DFT results

## InAl3Ga2N6 [Cm]
DFT (PBEsol) results
lowest q = 0 optical phonon frequency ν_opt (minus sign if imaginary): 137.5 cm⁻¹
mean electronic dielectric constant ε∞: 5.466
directionally averaged long-wavelength refractive index: 2.338

## In6PAs4Sb [P3m1]
PET-MAD-S 1.6 (machine-learned potential) results
volume per atom: 28.9 Å³/atom

## Ta7Mo [Cmmm]
hybrid DFT (HSE06) results
remark: without LO-TO splitting
highest Γ-point phonon frequency: 201 cm⁻¹

## In2Al4P3As3 [P3m1]
DFT-LDA results
theoretical energy band gap: 0.65 eV

## RbAgS [P4/nmm]
DFT (r2SCAN) results
remark: doubtful
harmonic average of the effective mass of holes over crystal directions: 0.978 m0

## Cd2Y [Fd-3m]
MACE-MPA-0 (machine-learned potential) results
G_Hill: 25.48 GPa
Hill-averaged Young's modulus: 63.31 GPa
elastic stiffness coefficient c11: 77.97 GPa
elastic stiffness coefficient c12: 22.38 GPa
elastic stiffness coefficient c44: 24.05 GPa
Poisson's ratio (Hill): 0.242

## Y2Ge2O7 [C2/m]
MS1 results
volume per atom: 14.1 Å³/atom
measured: Y2Ge2O7 (P43212): volume 13.01 Å³/atom (295 K, diffraction)

## Al2PAs [P-4m2]
DFT-LDA results
volume per atom: 21.4 Å³/atom

## Sr2NF [Fd-3m]
PET-MAD-S 1.6 (machine-learned potential) results
G_Hill: 43.02 GPa
Hill-averaged Young's modulus: 104.0 GPa
elastic stiffness coefficient c11: 112.0 GPa
elastic stiffness coefficient c12: 33.28 GPa
elastic stiffness coefficient c44: 45.65 GPa
Poisson's ratio (Hill): 0.209

## Mo2WH3 [Cmcm]
MACE-MPA-0 (machine-learned potential) results
bulk modulus B: 310 GPa

## CoPdAg2In [P3m1], +2.4% biaxial strain in the (0001) plane
TASK results
electronic DOS in a window of about ±0.2 eV centered on the Fermi energy: 0.482 states/eV per atom
degree of spin polarisation around EF: -32.24 %
highest spin magnetic moment among all atomic sites: 2.218 Bohr magnetons

## Ag2ZnSiO4 [I-42m]
N12 results
formation enthalpy: -1.43 eV/atom

## TaNbMo [Imma]
r²SCAN+SOC results
formation enthalpy: 0.02 eV/atom

## La2Se2S [R-3m]
PET-OMat-S+D3(BJ) (machine-learned potential) results
maximum zone-centre phonon frequency ω_max of the modelled cell: 221.7 cm⁻¹

## BaY2O4 [Fd-3m]
hybrid DFT (HSE06) results
formation enthalpy: -3.42 eV/atom

## YInO3 [Pnma], +3% biaxial strain in the (001) plane, other dimensions held
DSH+SOC results
theoretical energy band gap: 4.91 eV
measured: unstrained YInO3 (P63cm): band gap 3.8 eV (powder, diffuse reflectance edge)

## LaPd2Al [R-3m]
PET-OMAD-S (machine-learned potential) results
remark: without LO-TO splitting
highest Γ-point phonon frequency: 274 cm⁻¹

## SnGeSi [Imm2]
SevenNet-l3i5 (machine-learned potential) results
volume per atom: 25.9 Å³/atom

## SrCa2PbTe4 [P2/m]
DFT (r2SCAN) results
average bond length from Te to its 6 closest atoms: 3.256 angstrom

## CuAlSeS [Cc]
DFT (r2SCAN) results
average electron effective mass: 0.19 m0

## NaRa2O6Cl [Fm-3m]
r²SCAN+D3(BJ) results
lowest q = 0 optical phonon frequency ν_opt (minus sign if imaginary): 101.0 cm⁻¹
mean electronic dielectric constant ε∞: 3.675
directionally averaged long-wavelength refractive index: 1.917
double refraction (ne − no): 0.000

## Mg4La2Zn3Hg [Amm2]
PET-OMat-S (machine-learned potential) results
formation enthalpy: -0.28 eV/atom

## AgZnGa6 [P4/mmm]
DFT (r2SCAN) results
volume per atom: 17.2 Å³/atom

## zincblende ZnSe, -1.5% uniaxial strain along [001]
DFT-LDA results
strain-induced change in total energy: 0.809 meV atom⁻¹
uniaxial normal stress (compression negative): -0.770 GPa